Crystal & Space group & Case & Method & Remark & Result & measured \\
\hline
PbBr2 & R-3m & sheet, 3 layers & HSE06 & - & calculated band gap 3.50 eV & bulk PbBr2 (Pnma): optical gap 3.97 eV (8 K, polarized reflectance) \\
Ga3P2As & P3m1 & - & WC & - & calculated widest gap near the Fermi level 1.125 eV; calculated gap between filled and empty levels 1.125 eV & - \\
WC-type WN & - & - & r2SCAN & - & calculated band gap 0.00 eV & - \\
ReAg2Cl6 & R-3 & sheet, 2 layers & rev-vdW-DF2 & - & ionization energy 6.34 eV & - \\
rhombohedral SrAgCuSi & R3m, No. 160 & - & LDA & - & energy of formation -0.25 eV/atom & - \\
HfTi2Nb3C6 & C2/m & - & LAK & - & density of states within about 0.4 eV of the Fermi level 0.275 states/eV per atom & - \\
monoclinic Cd2ZnO3 & C2/m, No. 12 & - & PBEsol & - & volume 12.0 Å³/atom & - \\
BC17 & - & atomically thin sheet & PBE & - & lattice constant a 7.473 Å; height between the outermost atoms 0.000 Å & - \\
Al2PSb & R3m & - & LDA & doubtful: it includes the strain energy of another functional's geometry & energy of formation -0.30 eV/atom & - \\
tetragonal NbS2 & P4_2/mnm, No. 136 & (0 0 1) facet, film thickness 4.9 Å & PBEsol & - & density of states within about 0.2 eV of the Fermi level 0.488 states/eV per atom & - \\
rhombohedral TiCrC2 & R-3m, No. 166 & - & PBE & doubtful & volume 9.2 Å³/atom & - \\
orthorhombic Na2ZnGeO4 & C222_1, No. 20 & (0 1 0) facet, film thickness 7.7 Å & PBEsol+D3 & doubtful: it includes the strain energy of another functional's geometry & surface energy 1.29 J/m2 & - \\
orthorhombic BN & Cmc2_1, No. 36 & neutral N vacancy, biaxial ε∥ = +1% on (11-20), 32 atoms/cell & PBEsol & - & mean outward shift of the defect site's first shell of neighbours 0.035 Å; largest shift of a host atom 0.113 Å & - \\
tetragonal TiRuO4 & P-42_1m, No. 113 & neutral Ru vacancy, 24 atoms per supercell & r2SCAN & - & mean outward shift of the defect site's first shell of neighbours 0.134 Å; largest shift of a host atom 0.200 Å & - \\
tetragonal Ga2S2Te & I4_1md, No. 109 & - & PBEsol & - & lattice constant a 7.083 Å; lattice constant c 10.16 Å & - \\
skutterudite FeSb3 & - & - & PBEsol & - & density of states within about 0.4 eV of the Fermi level 0.740 states/eV per atom; spin polarisation near the Fermi level -57.80 %; largest spin moment on one atom 0.856 μB & - \\
HfS3 & P21/m & sheet, 2 layers & PBE+D3(BJ) & - & cleavage energy 0.41 J/m2 & - \\
A7 Sb & - & neutral H interstitial defect, 32-atom supercell, referenced to the pure elements & LDA & doubtful: it includes the strain energy of another functional's geometry & defect formation energy 0.83 eV & - \\
fct PtFe & - & (1 1 0) facet, film thickness 7.6 Å & PBE & doubtful: it includes the strain energy of another functional's geometry & surface energy 2.16 J/m2 & - \\
CoNiAl2 & P21 & (100) surface, 13.8 Å film & LDA & - & density of states within about 0.2 eV of the Fermi level 0.690 states/eV per atom & - \\
BaSrHf2O6 & P4/mmm & - & PBE & - & density 7.716 g/cm³; mean distance to the nearest neighbour 2.261 Å; lattice constant a 5.910 Å; lattice constant c 4.177 Å; mean distance from Hf to its 6 nearest neighbours 2.089 Å & - \\
monoclinic In3AlGaN2Sb3 & Cm, No. 8 & (0 1 0) facet, film thickness 8.0 Å & PBE & - & calculated smallest direct gap 0.365 eV & - \\
TiTaSi4 & F222 & neutral Ti vacancy, 36-atom cell, from the pure elements & PBEsol & - & defect formation energy 4.02 eV & - \\
tetragonal LaScTaNbO8 & I-4, No. 82 & - & PBEsol & - & mean electron mass 2.80 m_e & - \\